Calculated properties

Crystal; Symmetry; System; Functional; Remark; Result; measured
tetragonal TiGaSb; P4/nmm, tetragonal; -; r2SCAN; -; "a-axis lattice constant 3.772 Å; lattice parameter c 8.111 Å; ρ 6.887 g/cm3; mean distance to the closest neighbouring atom 2.746 Å"; -
tetragonal Nb3Si2; P4/mbm, tetragonal; -; PBEsol; -; "a-axis lattice constant 6.702 Å; lattice parameter c 3.476 Å; ρ 7.125 g/cm3; mean distance to the closest neighbouring atom 2.529 Å"; -
trigonal CoPdNi4; P3m1, trigonal; under uniaxial strain of +1.2% in the [11-20] direction; r2SCAN; -; "a-axis lattice constant 2.539 Å; lattice parameter c 12.26 Å; ρ 9.630 g/cm3; mean distance to the closest neighbouring atom 2.459 Å; minimum distance from Pd to its nearest neighbors 2.539 Å; maximum distance from Pd to its first-shell neighbors 2.654 Å"; -
monoclinic Pb2SSeTe2; C2, monoclinic; -; PBEsol; doubtful; a-axis lattice constant 12.81 Å; -
Ba2YAg5S6; C2/m; -; PBEsol; -; "a-axis lattice constant 13.70 Å; b 4.134 Å; lattice parameter c 10.96 Å; ρ 5.874 g/cm3; mean distance to the closest neighbouring atom 2.593 Å; β angle of the conventional unit cell 94.28 degrees"; a = 14.02, b = 4.18, c = 11.28 Å (295 K, Weissenberg X-ray photography, on the paper's own axes)
HfTe; I41md; -; r2SCAN; -; "a-axis lattice constant 3.789 Å; lattice parameter c 13.10 Å; ρ 10.81 g/cm3; mean distance to the closest neighbouring atom 2.891 Å; mean interatomic distance between tellurium and its 6 nearest neighbouring atoms 2.892 Å"; -
quartz (SiO2); P3121, trigonal; -; PBEsol; -; "a-axis lattice constant 4.958 Å; lattice parameter c 5.452 Å; ρ 2.579 g/cm3; mean distance to the closest neighbouring atom 1.621 Å; closest interatomic contact involving silicon 1.621 Å"; a = 4.913, c = 5.405 Å (low quartz (α quartz)), density = 2.66 g/cm³ (quartz, amethyst variety)
cubic SnTe; -; +2% (111) biaxial strain; PBEsol; -; "a-axis lattice constant 6.313 Å; ρ 6.509 g/cm3; mean distance to the closest neighbouring atom 3.157 Å; minimum distance from Sn to its nearest neighbors 3.157 Å; maximum distance from Sn to its first-shell neighbors 3.157 Å; strain component in the direction normal to (111) -2.036 %"; "unstrained SnTe (Fm-3m): density = 6.45 g/cm³ (298 K); unstrained SnTe (cubic, Fm-3m): a = 6.298 Å"